Crystal & Space group & System & Theory & Remark & Result & experiment \\
\hline
MgTi2O4 & Cmcm & - & GGA-PBEsol & - & volume per atom 10 Å3/atom & - \\
D03 Fe$_3$Si & - & uniaxially strained by +2.4% along [001] & r²SCAN & - & net magnetic moment μ 1.7 μB/atom & unstrained Fe3Si (D0_3, Fm-3m): saturation moment per atom 1.15 μB (polycrystal, 300 K, MPMS magnetometry) \\
Mg$_2$MnSe$_3$ & Imm2, no. 44 & 120° spin spiral & GGA-PBEsol & - & mean distance to the closest neighbouring atom 2.525 angstrom & - \\
AuBaSn$_3$ & I4mm, no. 107 & (001) plane strained biaxially by -3%, remaining dimensions unchanged & MACE-MPA-0 (machine-learned potential) & - & elastic strain energy 19.11 meV per atom; ⟨σ$_∥$⟩ (tension positive) -3.701 GPa & - \\
Mo$_3$Ru$_4$Zn & R$\bar{3}$m, no. 166 & - & GGA-PBEsol & - & density of states within about 0.2 eV of the Fermi energy 1.072 states/eV per atom & - \\
AlGa$_2$N$_2$P & P6$_3$mc, no. 186 & - & r²SCAN+rVV10 & - & calculated energy gap 0.0 eV & - \\
Ba$_2$Fe$_2$O$_5$ & P4/mmm, no. 123 & two-up, two-down spin sequence & MS-PBEl & - & largest local magnetic moment (spin contribution) 3.604 μB & BaFeO2.5 (monoclinic vacancy-ordered perovskite, P21/c): ordered moment 4.2 μB (for Fe, 300 K, neutron powder diffraction) \\
Lu$_6$O$_{12}$Te & R$\bar{3}$, no. 148 & cell parameters taken from Bi$_6$TeO$_{12}$ & MS2 & - & directional harmonic mean hole mass ⟨1/m$_h$*⟩⁻¹ 4.093 m_e & - \\
RbNa2VO4 & I-42m & on the lattice of KNa2VO4 & HSE & - & electron band mass 1.99 m_e & - \\
CdI2-type SiS2 & P-3m1 & - & optB88-vdW & - & K$_0$ 49 GPa & - \\
Al$_2$Lu$_6$O & Fm$\bar{3}$m, no. 225 & - & r²SCAN & - & density of states within about 0.2 eV of the Fermi energy 0.799 states/eV per atom & - \\
Cu$_2$Hg$_2$S$_3$Te & Cm, no. 8 & - & PET-OMAD-S (machine-learned potential) & without LO-TO splitting & highest Γ-point phonon frequency 317 cm-1 & - \\
Ba$_2$Fe$_3$O$_9$Sr & P$\bar{3}$m1, no. 164 & shear strain of +0.75% between the [11$\bar{2}$0] and [1$\bar{1}$00] directions & r²SCAN & - & mean distance to the closest neighbouring atom 2.107 angstrom & - \\
As2S2Se & R3m & on the lattice of Sb2S2Se & HSE06+D3(BJ) & - & electron band mass 0.18 m_e & - \\
Co$_3$Hf$_8$Ni & P4/mmm, no. 123 & biaxially strained by +0.75% in the (001) plane & PBEsol+DMFT & - & largest lasting magnetic moment of any d shell in the paramagnetic regime 0.612 μB; largest equal-time local magnetic moment of any d shell 1.516 μB; effective mass enhancement 1.570 & - \\
Ni$_3$S & C2/m, no. 12 & shear strain of +1.8% between the [010] and [100] directions & r²SCAN & - & mean distance to the closest neighbouring atom 2.191 angstrom; minimum first-shell coordination distance d$_{min}$ of S 2.168 angstrom; longest S bond length in the first coordination shell 2.492 angstrom & - \\